First-principles data

| formula | space group | functional | remark | maximum zone-center phonon frequency (no LO-TO splitting) [cm-1] | lab value |
|---|---|---|---|---|---|
| BaZn$_4$Ge$_2$Si | P4/mmm, #123 | DFT-PBEsol | without LO-TO splitting | 236 | - |
| SrMgAgAl$_2$ | Imm2, #44 | SevenNet-l3i5 (machine-learned potential) | without LO-TO splitting | 260 | - |
| MgS (magnesium sulphide) | R3m, #160 | DFT-r2SCAN | without LO-TO splitting | 424 | MgS (Fm-3m): highest zone-centre phonon = 240 cm⁻¹ (infrared spectroscopy) |
| AcHgO6I | P312 | MACE-MPA-0 (machine-learned potential) | without LO-TO splitting | 653 | - |